Compound	Space group	System	measured	Method	Remark	Result
Cu4AuAgSn4	Pm, #6	-	-	SevenNet-l3i5 (machine-learned potential)	without LO-TO splitting	highest zone-center phonon frequency 180 cm-1
ordered Ge0.5Si0.5O2	Cmmm, #65	+0.5% uniaxial deformation along [100]	-	rigid-ion Morse (force field)	-	volume 9 Å³/atom
HfPtS4	P2/m, #10	-3.6% (100) biaxial strain	-	SevenNet-0+D3(BJ) (machine-learned potential)	-	energy relative to the unstrained cell 19.16 meV/atom; mean in-plane stress, positive in tension -4.472 GPa
sodium bifluoride (NaHF2)	R-3m, #166	-3.6% strain along the [0001] axis, no transverse cell relaxation	unstrained NaHF2 (R-3m): highest zone-centre phonon 1500 cm⁻¹ (A2u, HF2 asymmetric stretch, broad band, vibrational and neutron spectroscopy)	MACE-MPA-0 (machine-learned potential)	without LO-TO splitting	highest zone-center phonon frequency 1657 cm-1
CaMgTe4	P21/c, #14	-	-	PBE	-	bulk modulus 33 GPa
wurtzite InP	P63mc	-1% uniaxial strain along [0001]	InP (P63mc): band gap 1.42 eV (nanostructure, 300 K, photoluminescence)	HSE06@PBE	-	calculated smallest direct gap 1.375 eV
SnSi5C6	Cm, #8	+2.4% biaxial strain in (001), no Poisson relaxation	-	PBEsol	-	mean electron effective mass 0.30 m_e
selenium (Se)	Pmma, #51	+2.4% (100) biaxial strain	-	r2SCAN+D4	doubtful	mean Fermi velocity 11.96 10⁵ m/s
CaZrIr6Si4	P6/mmm	-	-	MACE-MPA-0 (machine-learned potential)	-	lowest optical phonon at the zone centre (negative if imaginary) -107.2 cm⁻¹
InY2AlN4	P-4m2	-	-	PBE	-	volume 15 Å³/atom
wurtzite aluminum nitride	P63mc, #186	+2% (0001) biaxial strain	unstrained AlN (P63mc): electronic permittivity 4.6	r2SCAN	-	lowest optical phonon at the zone centre (negative if imaginary) 255.9 cm⁻¹; mean electronic relative permittivity 4.250
HfTa2Nb2N5	I4mm	-	-	SevenNet-0 (machine-learned potential)	-	formation energy -1.2 eV/atom
AuCrTe2	P-3m1, #164	+2% (11-20) biaxial strain	-	PBE	-	strain normal to the (11-20) plane -2.468 %
layered LiCoO2	R-3m	at 10 GPa	LiCoO2 (R-3m) at ambient pressure: volume 8.06 Å³/atom (diffraction)	MACE-MPA-0 (machine-learned potential)	-	volume 8 Å³/atom
WTi3O8	C222, #21	+1.5% (010) biaxial strain	-	PW91	doubtful: the average over energy may be far from the value at the Fermi level itself, and can even change the other way	density of states within about 0.4 eV of the Fermi level 0.482 states/eV per atom; spin polarisation near the Fermi level 38.04 %
GeAs2S2Te2	R3m	at 1.5 GPa	-	LDA	doubtful	calculated band gap 0.0 eV
Co3Ni3Cd2C2	Pmmm	-	-	PBE	-	formation energy 0.1 eV/atom
indium monosulfide (InS)	P63/mmc, #194	-	InS (Pnnm): volume 23.29 Å³/atom (diffraction)	r2SCAN	-	volume 23 Å³/atom
MnFe2Pd3	P4/mmm, #123	-	-	PBE	-	net magnetic moment 1.8 μB/atom
Sr2TiMnO6	P4/mmm, #123	+1.6% (001) biaxial strain	-	PBEsol	not the ground state	volume 12 Å³/atom
RuCoPdNi	Pmmm, #47	-	-	PBE	-	formation energy 0.2 eV/atom
rubidium hafnium chloride (Rb2HfCl6)	Fm-3m, #225	with the lattice vectors of Cs2HfCl6	-	PBEsol	-	bulk modulus 10 GPa
Sc2V2IrCu	P4/mmm, #123	-	-	PBEsol	-	formation energy -0.2 eV/atom
AgNi3In2	P-6m2, #187	-	-	PBEsol	-	density 8.739 g/cm³; mean distance to the nearest neighbour 2.567 Å; lattice constant a 5.106 Å; lattice constant c 4.323 Å; mean distance from the Ag site to its 9 nearest neighbours 2.724 Å
CdCrMnO4	C2/c, #15	shear strain of +1.8% between the [100] and [010] directions	-	PBEsol	-	net magnetic moment 0.0 μB/atom
MnCoNi6	P4/mmm	-1% uniaxial strain along [001]	-	MACE-MPA-0 (machine-learned potential)	-	energy relative to the unstrained cell 0.621 meV/atom; uniaxial stress, positive in tension -1.747 GPa
ordered GaAs0.8Sb0.2	Cm, #8	+3% strain along the [010] axis, no transverse cell relaxation	-	PBEsol	doubtful: the gap is so narrow that the bands may be crossed or inverted	calculated smallest direct gap 0.058 eV
Ge2BiScO5	P3m1, #156	-	-	rev-vdW-DF2	-	volume 15 Å³/atom
Na2Sb2Ni2O7	C2/m, #12	-	-	PBE+U	-	net magnetic moment 0.0 μB/atom
CaF2-type nickel disilicide	-	-	volume 13.17 Å³/atom (diffraction)	PBE	-	volume 13 Å³/atom
ordered In0.5Al0.5P0.5Sb0.5	Pmm2, #25	-	-	GW (G0W0@PBE)	-	calculated smallest direct gap 0.576 eV
PbCdSSe	R3m, #160	-	-	MACE-MPA-0 (machine-learned potential)	-	elastic constant C44 19.21 GPa